{"formula": "ordered Mg0.25Zn0.75Pt", "sg": "I4/mmm, no. 139", "xc": "DFT-PBEsol", "remark": "without LO-TO splitting", "maximum zone-center phonon frequency (no LO-TO splitting) [cm-1]": 318}
{"formula": "SO2", "sg": "Aea2, no. 41", "xc": "DFT (r2SCAN)", "computed direct band gap [eV]": 3.828}
{"formula": "In3TiSn2N2", "sg": "P3m1, no. 156", "xc": "r2SCAN+SOC", "DOS near E_F (about ±0.2 eV) [states/eV per atom]": 0.397}
{"formula": "ZrTeSe2", "sg": "Pm, no. 6", "xc": "r2SCAN+D3(BJ)", "mean atomic volume [Å^3/atom]": 25.9}
{"formula": "CoCu3Al6", "sg": "P3m1", "xc": "AM05", "formation enthalpy [eV per atom]": -0.29}
{"formula": "Ag8Ni", "sg": "I4/mmm, no. 139", "xc": "hybrid DFT (HSE06)", "mean atomic volume [Å^3/atom]": 16.9}
{"formula": "W3S2Se4", "sg": "P3m1, no. 156", "case": "under uniaxial strain of +0.5% in the [11-20] direction", "xc": "r2SCAN+D3(BJ)", "hole conductivity effective mass (directional harmonic mean) [m_e]": 0.838, "energy difference ΔE with respect to the unstrained lattice [meV/atom]": 0.293, "stress along the uniaxial loading direction (positive for tension) [GPa]": 1.003}
{"formula": "Zr5Ni3", "sg": "P4/mmm, no. 123", "xc": "EAM (force field)", "mean atomic volume [Å^3/atom]": 17.5}
{"formula": "Y5O7", "sg": "C2/m, no. 12", "xc": "hybrid DFT (HSE06)", "remark": "doubtful: it includes the strain energy of another functional's geometry", "formation enthalpy [eV per atom]": -3.51}
{"formula": "Cs3Au2I", "sg": "P4/mmm", "xc": "MACE-MPA-0+D3(BJ) (machine-learned potential)", "mean atomic volume [Å^3/atom]": 40.5}
{"formula": "TiPtS2Se2", "sg": "P-3m1, no. 164", "xc": "hybrid DFT (HSE06)", "computed electronic band gap [eV]": 0.36}
{"formula": "MoFe4Au", "sg": "F-43m", "case": "+1% biaxial strain in the (001) plane", "xc": "MACE-MPA-0 (machine-learned potential)", "mean atomic volume [Å^3/atom]": 12.9}
{"formula": "ordered Ba0.5Ca0.5RuO3", "sg": "P3m1, no. 156", "xc": "DFT (r2SCAN)", "DOS near E_F (about ±0.2 eV) [states/eV per atom]": 0.675}
{"formula": "BiCrI6", "sg": "C2, no. 5", "xc": "PBEsol+DMFT", "maximum PM-phase persistent d-shell moment [μ_B]": 3.340, "instantaneous d-shell moment (maximum over sites) [μ_B]": 3.519}
{"formula": "Sr2ScPt4Ga3", "sg": "P-4m2, no. 115", "xc": "SevenNet-l3i5 (machine-learned potential)", "mean atomic volume [Å^3/atom]": 20.9}
{"formula": "Ca4Ni4Al", "sg": "C2/m, no. 12", "case": "(010) plane strained biaxially by -0.75%", "xc": "HISS", "mean atomic volume [Å^3/atom]": 20.4}
{"formula": "CaCo2Si2", "sg": "I4/mmm", "xc": "LAK", "computed electronic band gap [eV]": 0.00}
{"formula": "RbK4CuSb2", "sg": "R-3m, no. 166", "xc": "DFT (r2SCAN)", "computed direct band gap [eV]": 1.487}
{"formula": "LaTiFe2Ge2", "sg": "P-3m1, no. 164", "xc": "DFT (r2SCAN)", "formation enthalpy [eV per atom]": -0.48}
{"formula": "BaLaFeTaO6", "sg": "I-4, no. 82", "case": "under uniaxial strain of -1.6% in the [100] direction", "xc": "DFT-PBEsol", "computed electronic band gap [eV]": 0.00}
{"formula": "2H-Si", "xc": "DFT-PBEsol", "mean atomic volume [Å^3/atom]": 20.1, "measured": "Si (Fd-3m): volume 20.02 Å³/atom (diffraction)"}
{"formula": "YNiIn", "sg": "P-62m, no. 189", "case": "(10-10) plane strained biaxially by +1%", "xc": "DFT (r2SCAN)", "computed electronic band gap [eV]": 0.00}
{"formula": "Ba2CoAl", "sg": "R3m, no. 160", "xc": "hybrid DFT (HSE06)", "computed electronic band gap [eV]": 0.00}
{"formula": "VMnGaC", "sg": "P-3m1, no. 164", "xc": "DFT (LDA)", "formation enthalpy [eV per atom]": -0.38}